| formula | space group | system | measured | theory | remark | result |
|---|---|---|---|---|---|---|
| In2Ga2PSb3 | Cm | P = 3 GPa | - | DD-RSH-CAM | - | calculated bandgap 0.86 eV |
| HfCuNi | I4mm | - | - | PET-OMat-S (machine-learned potential) | - | formation energy per atom -0.36 eV per atom |
| Ga2AlPSb2 | I-4m2 | keeping the Ga2AlAsSb2 lattice | - | r2SCAN | - | DOS within ~0.2 eV of EF 0.364 states/eV per atom |
| MoP2 (molybdenum diphosphide) | Cmc21 | - | resistivity = 25.78 μΩ cm (orthorhombic Cmc21, single crystal, 300 K, four-probe resistivity) | r2SCAN | doubtful | ρ(300 K) 39.7 micro-ohm cm |